With PBE, we obtain for Nb₇Co₆ mu phase (+4.5% biaxial strain in the (0001) plane) a unit cell dimension a of 5.195 Å, a unit-cell parameter c of 25.18 Å, a ρ_calc of 8.497 g cm⁻³, a mean nearest-neighbour (NN) spacing of 2.556 Å, a minimum first-shell coordination distance d_min of Co of 2.509 Å and a first-shell Co bond distance (max.) of 3.098 Å. Calculations on Ba2PbSnO6 (space group P4/mmm) (-1.5% biaxial strain in the (001) plane) with PBE yield a unit cell dimension a of 4.210 Å, a unit-cell parameter c of 8.632 Å, a ρ_calc of 7.562 g cm⁻³, a mean nearest-neighbour (NN) spacing of 2.271 Å, a minimum first-shell coordination distance d_min of Sn of 2.078 Å and a first-shell Sn bond distance (max.) of 2.105 Å. With PBE+U, we obtain for DyGdPt (space group Pnma) a unit cell dimension a of 7.201 Å, a unit-cell edge length b of 4.801 Å and a unit-cell parameter c of 8.931 Å. Calculations on Mg₃CO (space group Cmme) (at 16 GPa) with PBE yield a unit cell dimension a of 7.036 Å, a unit-cell edge length b of 7.092 Å, a unit-cell parameter c of 4.856 Å, a ρ_calc of 2.766 g cm⁻³, a mean nearest-neighbour (NN) spacing of 2.119 Å and a minimum first-shell coordination distance d_min of O of 2.156 Å. Calculations on GaAlSb₂ (space group P3m1) with r2SCAN yield a unit cell dimension a of 4.339 Å, a unit-cell parameter c of 7.156 Å, a ρ_calc of 4.843 g cm⁻³ and a mean nearest-neighbour (NN) spacing of 2.662 Å. With PBE, we obtain for InGa3P4 (space group R3m) (+1.2% uniaxial strain along [1-100]) a unit cell dimension a of 4.003 Å, a unit-cell parameter c of 38.96 Å, a ρ_calc of 4.158 g cm⁻³, a mean nearest-neighbour (NN) spacing of 2.402 Å, a minimum first-shell coordination distance d_min of P of 2.373 Å and a first-shell P bond distance (max.) of 2.570 Å. Calculations on MgMn4S6 (space group R-3) with PBEsol yield a unit cell dimension a of 5.863 Å, a unit-cell parameter c of 16.88 Å, a ρ_calc of 4.327 g cm⁻³ and a mean nearest-neighbour (NN) spacing of 2.359 Å. Calculations on alpha-LiGaO₂ with PBEsol yield a unit cell dimension a of 2.916 Å, a unit-cell parameter c of 14.43 Å, a ρ_calc of 5.094 g cm⁻³ and a mean nearest-neighbour (NN) spacing of 2.038 Å. As measured, LiGaO2 (R-3m) has a = 2.911, c = 14.466 Å (powder). As measured, LiGaO2 (orthorhombic, Pna21) has a density of 4.175 g/cm³. Calculations on ZnTiWO₆ (space group Cm) (+2% uniaxial strain along [100]) with LDA yield a unit cell dimension a of 9.686 Å, a unit-cell edge length b of 3.682 Å, a unit-cell parameter c of 6.351 Å, a ρ_calc of 6.357 g cm⁻³, a mean nearest-neighbour (NN) spacing of 1.824 Å and a minimum first-shell coordination distance d_min of O of 1.753 Å. With PBE+U, we obtain for PdCo₂F₆ (space group Cmce) a unit cell dimension a of 15.47 Å, a unit-cell edge length b of 5.814 Å and a unit-cell parameter c of 5.006 Å. With PBEsol, we obtain for SnSi₄Ge₅ (space group Cm) (-0.75% uniaxial strain along [010]) a unit cell dimension a of 13.23 Å, a unit-cell edge length b of 3.966 Å, a unit-cell parameter c of 9.787 Å, a ρ_calc of 4.407 g cm⁻³, a mean nearest-neighbour (NN) spacing of 2.413 Å and a minimum first-shell coordination distance d_min of Sn of 2.575 Å. Calculations on BaCoMn₂O₆ (space group C2/m) with PBE+U yield a unit cell dimension a of 20.73 Å, a unit-cell edge length b of 3.976 Å, a unit-cell parameter c of 5.770 Å and a β (conventional cell) of 98.00 deg.